Hf2Ta3CrC6 (Cm)
functional: MACE-MPA-0 (machine-learned potential)
G$_{VRH}$: 191.2 GPa
Young's modulus (Voigt–Reuss–Hill average): 471.6 GPa

Ca$_{3}$Zr$_{2}$HfO$_{9}$ (P$\bar{3}$m1, #164)
functional: MACE-MPA-0 (machine-learned potential)
enthalpy of formation: -3.3 eV per atom

HfZr5N6 (C2/m), +1.5% uniaxial strain along [001]
functional: PBE
longest center-to-vertex distance in the N coordination polyhedron: 2.331 Å
mean ε$_{trans}$: -0.369 %

NbWO$_{4}$ (Cm, #8)
functional: PBE+D3(BJ)
cell volume per atom: 12 A^3/atom

RuFe$_{2}$Pt (P4/mmm, #123)
functional: SevenNet-0 (machine-learned potential)
remark: not the ground state; without LO-TO splitting
highest Γ-point phonon frequency: 271 cm^-1

Y2Sc2InN5 (P1), P1 order with 63% unlike pairs
functional: PBEsol
density ρ: 5.894 g cm⁻³
mean nearest-neighbor separation: 2.274 Å
lattice parameter a: 5.706 Å
b lattice parameter: 6.637 Å
unit cell dimension c: 7.384 Å

Ge2ZrNbO6 (P4/mmm)
functional: PBEsol
electronic density of states near the Fermi level (within about 0.2 eV): 0.354 states/eV per atom

yttrium(III) phosphide (Fm$\bar{3}$m, #225)
functional: MACE-MPA-0 (machine-learned potential)
longitudinal sound speed in the polycrystalline material: 6.355 km/s
polycrystalline shear wave velocity: 3.774 km/s
Debye temperature Θ$_{D}$ from the average sound velocity: 439.0 K

WAg (Cmmm, #65)
functional: EAM (force field)
cell volume per atom: 17 A^3/atom

LiAgFeF$_{4}$ (Pc, #7)
functional: PBE+U
cell volume per atom: 13 A^3/atom

zinc-blende cadmium(II) telluride (F$\bar{4}$3m, #216)
functional: SCAN
remark: doubtful: it includes the strain energy of another functional's geometry
E − E$_{rocksalt}$: -171.1 meV atom⁻¹

Nb3CoPd2Ge3 (Amm2)
functional: optB88-vdW
remark: doubtful: it includes the strain energy of another functional's geometry
enthalpy of formation: -0.4 eV per atom

Ni$_{3}$CuIn$_{2}$ (P$\bar{6}$m2, #187), external pressure of 12 GPa
functional: PET-OMat-S (machine-learned potential)
cell volume per atom: 13 A^3/atom

TiMo2NiGe8 (Pm)
functional: SevenNet-l3i5 (machine-learned potential)
cell volume per atom: 16 A^3/atom

hcp Co (P63/mmc)
functional: RPBE
cell volume per atom: 11 A^3/atom
experimental value: volume = 11.07 Å³/atom (diffraction)

YLuV$_{2}$O$_{8}$ (I$\bar{4}$m2, #119), biaxial ε$_{∥}$ = +2%, (001) plane
functional: PBE
lattice parameter a: 7.241 Å
unit cell dimension c: 6.202 Å
density ρ: 5.043 g cm⁻³
mean nearest-neighbor separation: 1.824 Å
distance from oxygen to the closest atom in its first coordination shell: 1.719 Å
longest center-to-vertex distance in the O coordination polyhedron: 1.722 Å

LaNiLi (P$\bar{6}$2m, #189), [0001] axis strained uniaxially by -3.6%
functional: PBE+SOC
electronic density of states near the Fermi level (within about 0.2 eV): 0.638 states/eV per atom

Mg$_{3}$SnO$_{4}$ (Cmmm, #65)
functional: PBE
density ρ: 4.574 g cm⁻³
mean nearest-neighbor separation: 2.189 Å
lattice parameter a: 6.495 Å
b lattice parameter: 9.059 Å
unit cell dimension c: 3.154 Å
⟨d⟩ from the Sn site to its 6 NNs: 2.421 Å

3C-SiC (F-43m)
functional: rSCAN
computed energy gap: 1.7 eV
experimental value: band gap = 2.3 eV (β, sphalerite, 298 K)

Ba$_{2}$TiSnO$_{6}$ (P4/mmm, #123), biaxial ε$_{∥}$ = +2%, (100) plane
functional: PBEsol
cell volume per atom: 14 A^3/atom

fluorite-type PtGa$_{2}$, biaxial ε$_{∥}$ = +1.6%, (001) plane
functional: PBE
softest optical mode frequency at q = 0 (negative if unstable): 147.9 cm^-1

L12 Au3Ni (Pm-3m), at 6 GPa
functional: PET-OMat-S (machine-learned potential)
softest optical mode frequency at q = 0 (negative if unstable): 89.18 cm^-1

WTeO$_{6}$ (P2$_{1}$, #4)
functional: PBE
conduction-band effective mass: 0.56 m_0

ScGa$_{2}$AlN$_{4}$ (P$\bar{4}$2m, #111)
functional: PBE
hole effective mass (harmonic mean over directions): 1.681 m_0
G$_{VRH}$: 74.70 GPa
Young's modulus (Voigt–Reuss–Hill average): 194.6 GPa
elastic constant C$_{11}$: 227.4 GPa
elastic constant C$_{12}$: 136.4 GPa

ScLuTa$_{2}$O$_{8}$ (P2, #3), [001] axis strained by +3%, remaining dimensions unchanged
functional: PET-OMat-S (machine-learned potential)
energy relative to the unstrained structure: 9.709 meV atom⁻¹
longitudinal stress in uniaxial tension (+) or compression (−): 8.306 GPa

Ta$_{2}$NbN$_{3}$ (Pmc2$_{1}$, #26), biaxial ε$_{∥}$ = +1.5%, (100) plane
functional: PBE
longest center-to-vertex distance in the N coordination polyhedron: 2.204 Å
strain component in the direction normal to (100): -0.641 %

magnesium metastannate (R32, #155)
functional: MACE-MPA-0 (machine-learned potential)
cell volume per atom: 12 A^3/atom

zirconium pentatelluride (Cmcm, #63)
functional: LDA
remark: doubtful: it includes the strain energy of another functional's geometry
enthalpy of formation: -0.5 eV per atom

cadmium manganite (I4$_{1}$/a, #88)
functional: r2SCAN0
remark: not the ground state
maximum atom-resolved spin moment: 3.834 μB

Co$_{2}$Ni$_{2}$GeSi$_{3}$ (Pm, #6), +2.4% (001) biaxial strain, out-of-plane dimension fixed
functional: r²SCAN
electronic density of states near the Fermi level (within about 0.2 eV): 0.359 states/eV per atom

ScBiAl$_{2}$O$_{6}$ (I$\bar{4}$2m, #121)
functional: PBEsol
conduction-band effective mass: 0.31 m_0

ScAlN$_{2}$ (P4/mmm, #123), biaxial ε$_{∥}$ = +2%, (110) plane
functional: PBE
cell volume per atom: 10 A^3/atom